DFT results

* BaCdS2 [Pnma]: a hybrid's calculation of manganese's light (HSE06 ΔSCF on r2SCAN+U's structure, scaled to measurement) luminescence energy of divalent manganese 2.149 eV
* ZrTi2 (10-11) surface [P6/mmm]: r2SCAN+rVV10 work function 4.0 eV